[PET-OMAD-S (machine-learned potential)] Zn4CdSSe4 [R3m]: bulk modulus = 61 GPa
[GFN1-xTB (tight binding)] 3R-MoS2 [R3m] (remark: doubtful: it relaxed to a cell whose proportions differ from the given one's by over 8%): volume = 17.8 Å³/atom; vs lab value: volume = 17.73 Å³/atom (diffraction)
[DFT-r2SCAN] SnGe2Si3N8 [Pm]: hole mass (harmonic mean over directions) = 1.392 m_e
[DFT-r2SCAN] MnCsPO4 [Pnma]: net magnetic moment = 0.00 μB/atom
[DFT-HSE06] chromium(III) bromide, sheet, under an in-plane biaxial strain of +0.5%: largest spin moment on one atom = 2.989 μB
[DFT-r2SCAN] Al2B4N3Sb3 [P3m1] (remark: doubtful: it includes the strain energy of another functional's geometry): formation energy = 0.46 eV/atom
[rev-vdW-DF2] Mo3WSe2Te6 [Pm]: shortest distance from Se to its first shell of neighbours = 2.543 Å, longest distance from Se to its first shell of neighbours = 2.563 Å
[PET-OMat-S (machine-learned potential)] ZnPbTe2 [P63mc]: volume = 37.9 Å³/atom
[MACE-MPA-0+D3(BJ) (machine-learned potential)] Al2GaInO6 [R3] (remark: without LO-TO splitting): highest zone-center phonon frequency = 686 cm-1
[DFT-r2SCAN] lithium metathiogermanate [Cc]: formation energy = -1.05 eV/atom
[DFT-PBEsol] ScYN2 [P-4m2]: density = 4.214 g/cm³, mean distance to the nearest neighbour = 2.151 Å, lattice constant a = 3.580 Å, lattice constant c = 4.976 Å, mean distance from the Sc site to its 4 nearest neighbours = 2.121 Å
[DFT-PBEsol] AlInO3 [C2/m]: lattice constant a = 11.20 Å, lattice constant b = 3.055 Å, lattice constant c = 6.572 Å, density = 5.780 g/cm³, mean distance to the nearest neighbour = 1.927 Å, β of the conventional cell = 104.2 °
[BLYP] InY2ScO6 [R3] (remark: doubtful: it includes the strain energy of another functional's geometry): formation energy = -3.15 eV/atom
[DFT-PBEsol] W2MoO9 [P-3m1] (remark: doubtful: the gap is so narrow that the bands may be inverted): mean electron effective mass = 0.22 m_e
[PET-OMat-S (machine-learned potential)] Zn2NBr, sheet, under an in-plane biaxial strain of +2%: lowest optical phonon at the zone centre (negative if imaginary) = 67.65 cm⁻¹
[PET-OMat-S (machine-learned potential)] AlHgEu2 [Fm-3m]: longitudinal speed of sound in a polycrystal = 2.816 km/s, transverse speed of sound in a polycrystal = 1.620 km/s, elastic Debye temperature = 175.1 K